Simulation summary

C15 TiCo2 in Fd-3m, +2% biaxial strain in the (110) plane; DFT-PBEsol; frequency of the lowest Γ-point optical mode (negative values denote imaginary frequencies): -56.36 cm⁻¹
CeC2 in #139; DFT-PBEsol; atomic volume: 14.3 Å³/atom [lab value: volume 16.21 Å³/atom (diffraction)]
RbSnAs in #156; DFT-r2SCAN (remark: without LO-TO splitting); highest optical phonon frequency at Γ: 211 cm⁻¹
ZrAuGa2 in #123; DFT-r2SCAN; atomic volume: 17.5 Å³/atom
CoAl5 in #123; r2SCAN+rVV10; electronic density of states near the Fermi level (within about 0.2 eV): 0.370 states/eV per atom; ħω_p (directional average): 6.615 eV; ωp (basal plane): 7.122 eV; Drude plasma energy ħω_p along the c axis: 5.465 eV; ρ0λ averaged over transport directions: 9.974 10⁻¹⁶ Ω m²; in-plane ρλ product: 8.810 10⁻¹⁶ Ω m²
Si7C in I-42m, at 5 GPa; DFT-r2SCAN; atomic volume: 16.5 Å³/atom
Na2TlPO4 in I-42m; DFT-PBEsol; conduction-band effective mass: 0.66 m₀
ordered Ba0.5Sr1.5Zn in #99, uniaxial strain ε = +1% along [001]; r2SCAN+SOC; electronic density of states near the Fermi level (within about 0.2 eV): 0.821 states/eV per atom; E(ε) − E(0): 0.402 meV atom⁻¹; axial stress under uniaxial loading (tensile positive): 0.305 GPa
MgZnSb2O7 in #5; r2SCAN+D3(BJ)-ATM; ε∞ (isotropic average): 3.458; polarization-averaged long-wavelength refractive index: 1.859
Y3ScO6 in R-3, -2% uniaxial strain along [11-20]; DFT-PBEsol; atomic volume: 13.8 Å³/atom
Ag3GeS4 in #121; DFT-HSE06; elastic stiffness coefficient c33: 71.53 GPa; elastic stiffness coefficient c44: 19.49 GPa; νH: 0.390; longitudinal wave speed cL in a polycrystal: 3.964 km/s; transverse wave speed cT in a polycrystalline solid: 1.681 km/s; θD^el: 200.1 K
BaSnSeO6 in #149; DFT-PBEsol; atomic volume: 14.8 Å³/atom
CdPb4S5 in #71; PET-OMAD-S (machine-learned potential); atomic volume: 24.5 Å³/atom
Sc2RhAu in #123; DFT-HSE06; atomic volume: 18.0 Å³/atom
CaAuZn2Sn in #107; DFT-HSE06; electronic density of states near the Fermi level (within about 0.2 eV): 0.336 states/eV per atom
Li2AgPSe2S2 in #42; DFT-PBEsol; ε∞ (isotropic average): 6.355; polarization-averaged long-wavelength refractive index: 2.521
Au3AlGa2Se6 in C2/m; rMS-RPBEl (remark: doubtful: the cells may differ in a second way, such as a distortion that only some of them made, so their differences needn't come from the stated change); AuAlSe2–AuGaSe2 mixing energy (R-3m endmembers as reference): 1.264 meV atom⁻¹
LaCuO2 in #51; vdW-DF2 (remark: without LO-TO splitting); highest optical phonon frequency at Γ: 559 cm⁻¹ [lab value: LaCuO2 (3-layer polytype, R-3m): highest zone-centre phonon 652 cm⁻¹ (powder, Raman)]
WNb5 in #65; PET-OMat-S (machine-learned potential); frequency of the lowest Γ-point optical mode (negative values denote imaginary frequencies): 133.5 cm⁻¹
MgWCl6 in #148; HSEsol (remark: doubtful: the run may have ended in a false, metastable or unconverged electronic or spin state); electronic density of states near the Fermi level (within about 0.2 eV): 0.837 states/eV per atom
Au3O2 in #166; SevenNet-l3i5 (machine-learned potential); atomic volume: 17.7 Å³/atom
TaRuN2 in Pmm2; DFT-PBEsol; enthalpy of formation: -0.42 eV/atom
PbSn3Te3Se in #38; DFT-PBEsol (remark: doubtful: the cell and its end members may not have kept one structure); PbSn3Te4–PbSn3Se4 mixing energy (Cmmm endmembers as reference): 8.126 meV atom⁻¹
LaFeF6 in #225, ε_biax = +1.6% in the (110) plane; DFT-HSE06 (remark: without LO-TO splitting); highest optical phonon frequency at Γ: 596 cm⁻¹